At the r²SCAN level, KRb2Pb2Cl8 [P-1] shows a calculated band gap Eg of 0.00 eV.
At the r²SCAN level, PbGe2Si5 [Pmm2] (at a pressure of 8 GPa) shows a longest Ge bond length in the first coordination shell of 2.357 Å and a volume change of -8.270 %.
According to GGA-PBEsol, CsNbS2 [P-6m2] has a lowest zone-centre optic mode frequency (negative when imaginary) of 73.80 cm-1.
According to r²SCAN, Ni [R-3m] has a V/N of 10.6 Å^3/atom. As measured, Ni (Fm-3m) has a volume of 10.94 Å³/atom (293 K, diffraction).
At the r²SCAN level, Co5Ge [P-3m1] (at a pressure of 2.5 GPa) shows a volume change of -1.268 %.
According to HSE12+SOC, La2Au3Al4Ge [P-4m2] (uniaxial strain ε = -1% along [100]) has a calculated band gap Eg of 0.00 eV.
At the r²SCAN level, CeCo3B2 [P6/mmm] (+3% biaxial strain in the (0001) plane, other dimensions held) shows a ⟨dNN⟩ of 2.253 Å, a shortest B–neighbor distance in the first coordination shell of 2.108 Å and a longest B bond length in the first coordination shell of 2.108 Å.
According to LDA, Mg3SSe2 [Immm] (remark: doubtful) has an effective mass of electrons of 0.29 mₑ.
According to r²SCAN, Ba2CoMoO6 [Fm-3m] has a V/N of 13.1 Å^3/atom. Experiment gives it a volume of 13.22 Å³/atom (diffraction).
At the GGA-PBEsol level, Li2BaSiO4 [I-42m] (on the lattice of Li2BaGeO4) shows a Debye temperature derived from elastic moduli of 401.6 K.
At the GGA-PBEsol level, Ca2LaBiO6 [C2/m] shows a ΔEf of -2.45 eV per atom.
At the r²SCAN level, ZnHg4Se2Te3 [C2/m] shows a ΔEf of -0.12 eV per atom.
According to PET-OMAD-S (machine-learned potential), BaBiBS4 [C2/m] has a V/N of 23.7 Å^3/atom. Experiment gives it a volume of 24.76 Å³/atom (293 K, diffraction).
According to rev-vdW-DF2, Sc3SbSe2Te4 [Pm] has a ΔEf of -1.08 eV per atom.
At the HSE level, LaNd2SnO [P4/mmm] shows a density of states within about 0.2 eV of the Fermi energy of 0.687 states/eV per atom, a spin polarization near the Fermi level of 35.46 % and a maximum site-projected spin moment of 3.123 μ_B.
According to HSE, Pt4AuNi5 [P4/mmm] (no spin) has a density of states within about 0.4 eV of the Fermi energy of 1.062 states/eV per atom.
According to HSE, Mn2S3 [R-3c] (at 4.5 GPa) has a calculated band gap Eg of 0.00 eV.
According to GGA-PBEsol, Mn2PtPd [Pmmm] (remark: not the ground state; without LO-TO splitting) has a maximum zone-center phonon frequency (no LO-TO splitting) of 268 cm-1.
According to r²SCAN, WNb2S6 [P-6m2] has a density of states within about 0.2 eV of the Fermi energy of 0.580 states/eV per atom.
At the LDA level, Sc2IrZn [Fm-3m] shows a V/N of 16.2 Å^3/atom.
At the MACE-MPA-0 (machine-learned potential) level, Ni4Cd3Al [I4/mmm] (keeping the Pd4Cd3Al lattice) shows a G_Hill of 21.90 GPa, a modulus of elasticity (Hill average) of 57.32 GPa, a second-order elastic constant C11 of 83.55 GPa, a second-order elastic constant C12 of 19.73 GPa, a second-order elastic constant C13 of 45.14 GPa and a second-order elastic constant C33 of 62.56 GPa.
At the PET-MAD-S 1.6 (machine-learned potential) level, Pb2MgSn3S6 [C2/m] shows a V/N of 25.0 Å^3/atom.
According to PET-OMat-S (machine-learned potential), Pb3Ge7 [I-4m2] (remark: without LO-TO splitting) has a maximum zone-center phonon frequency (no LO-TO splitting) of 269 cm-1.
According to MS1, Pb3S2Br2 [C2/m] has a ΔEf of -0.69 eV per atom.
According to PBEsol+SOC, Fe2PtPdNi4 [P4/mmm] has a total magnetic moment per atom of 1.16 μB/atom.
At the HSE level, cubic NiO (remark: doubtful) shows a total magnetic moment per atom of 1.00 μB/atom.
At the GGA-PBEsol level, Ba3ZnN2O [P4/mmm] shows a ΔEf of -1.11 eV per atom.
At the GGA-PBEsol level, Nd2FeCoO6 [P4/mmm] (at a pressure of 15 GPa) shows a total magnetic moment per atom of 0.94 μB/atom.
At the HSE06+D3 level, CH7N7O4 [Pc] (+1.5% (001) biaxial strain) shows a lattice parameter a of 3.529 Å, a lattice constant b of 7.387 Å, a unit-cell edge length c of 13.51 Å, a ρ of 1.712 g/cm^3, a ⟨dNN⟩ of 1.114 Å and a shortest N–neighbor distance in the first coordination shell of 1.006 Å. In experiments on CH7N7O4 (Pc), a = 3.599 Å (single crystal, 293 K, single-crystal X-ray diffraction, on the paper's own axes).
At the r2SCAN+rVV10 level, ScZrFeGe2 [C2/m] shows a ΔEf of -0.65 eV per atom.
At the r²SCAN level, ZrAgZn2 [Fm-3m] shows a V/N of 16.6 Å^3/atom.
According to GGA-PBEsol, Ti2BiSb3 [Fmm2] (+1% biaxial strain parallel to (001), zero out-of-plane strain) has a calculated band gap Eg of 0.00 eV.